compound, space group, case, functional, remark, result, expt.
ordered WPbS2.5Se1.5, P3m1, -, hybrid DFT (HSE06), -, electronic density of states near the Fermi level (within about 0.4 eV) 0.249 states/eV per atom, -
W2CrMn, Fm-3m, on the lattice of Nb2CrMn, SevenNet-l3i5 (machine-learned potential), -, modulus of rigidity (Hill average) 46.64 GPa; Hill-averaged Young's modulus 124.6 GPa; c11 143.0 GPa; c12 117.7 GPa; c44 102.5 GPa; Poisson's ratio from the Hill-averaged bulk and shear moduli 0.335, -
Zr2Au4Ag3, C2/m, -, AM05, -, electronic density of states near the Fermi level (within about 0.2 eV) 0.424 states/eV per atom, -
Hf3Zr3GeSi2, P-62m, +1.5% biaxial strain in the (11-20) plane, hybrid DFT (HSE06), -, computed band gap 0.0 eV, -
NaScW2O8, P-3m1, on the lattice of NaAlW2O8, hybrid DFT (HSE06), -, computed minimum direct band gap 5.863 eV; optical transition energy (median) 10.10 eV, -
CrPt6Cu, Fm-3m, -, DFT-PBEsol, doubtful, electronic density of states near the Fermi level (within about 0.2 eV) 1.134 states/eV per atom, -
ZnMn2CrO6, R3, +0.75% biaxial strain in the (0001) plane, DFT (r2SCAN), doubtful: the cell's symmetry or starting geometry may have kept it from a lower structure, electronic density of states near the Fermi level (within about 0.2 eV) 0.208 states/eV per atom; near-EF spin polarization 100 %, -
Hg4P6N12S, I-43m, -, hybrid DFT (HSE06), -, mean atomic volume 13 Å³ per atom, -
MoC, P-6m2, on the lattice of VC, hybrid DFT (HSE06), -, c33 1413 GPa; c44 403.7 GPa; Poisson's ratio from the Hill-averaged bulk and shear moduli 0.266; vL (polycrystal) 10.28 km/s; polycrystalline transverse sound velocity 5.808 km/s; elastic-constant Debye temperature TD 922.1 K, unstrained MoC (hexagonal): Poisson's ratio = 0.204; unstrained MoC (phase not stated): Debye temperature = 620 K
SbAs, C2/c, -, HSE12s, doubtful: it includes the strain energy of another functional's geometry, energy difference ΔE with respect to the Imm2 ordered configuration 14.73 meV atom⁻¹, -
Re3Fe3Ga2, Pmmm, -, MACE-MPA-0 (machine-learned potential), -, E_form 0.1 eV per atom, -
SnGeO4, Cmmm, -1.2% biaxial strain in the (100) plane, mBEEF, -, me* 0.23 mₑ, -
Sc3Co2Zn, P4/mmm, spins ferromagnetic, DFT-PBEsol, -, unit-cell edge length a 3.109 Å; c-axis length 9.734 Å; density ρ 5.614 g/cm^3; mean nearest-neighbour distance 2.695 Å, -
ordered Hf0.5Zr0.5Sb0.5P0.5, P-6m2, on the lattice of HfZrAsP, TM, -, electronic density of states near the Fermi level (within about 0.2 eV) 0.200 states/eV per atom, -
Cu2HgGeS3Se, Cm, -, hybrid DFT (HSE06), -, E_form -0.4 eV per atom, -
Co2Al2Cu3, I4mm, -, DFT-PBEsol, -, net spin moment 0.2 μB per atom, -
SrAuGe3, I4mm, -, PET-OMAD-S (machine-learned potential), -, lowest ω_opt(Γ) (< 0 if imaginary) 63.47 1/cm, -
HfTi2Cr2N5, R3m, -, DFT (LDA), -, computed band gap 0.0 eV, -
ScMn2Zn4, I4/mmm, -, r2SCAN+rVV10, not the ground state, net spin moment 1.0 μB per atom, -
Au2Bi2O2SSe, P4mm, -, rev-vdW-DF2, doubtful: the gap is so narrow that the bands may be crossed or inverted, computed band gap 0.1 eV, -
In4CuO7, C2/m, -, hybrid DFT (HSE06), -, computed band gap 0.0 eV, -
Ca3PbH2, Cmcm, -, DFT-PBEsol, -, bulk modulus K 37 GPa, -
Rb2ZnSnTe4, I-42m, -, M11, -, computed minimum direct band gap 5.967 eV, -
Fe3Se4, P63/m, -, hybrid DFT (HSE06), -, largest atomic spin magnetic moment 2.269 μ_B, "Fe3Se4 (monoclinic Cr3S4 type, C2/m): ordered moment = 2.89 μB (powder, for Fe, 4.2 K, neutron diffraction)"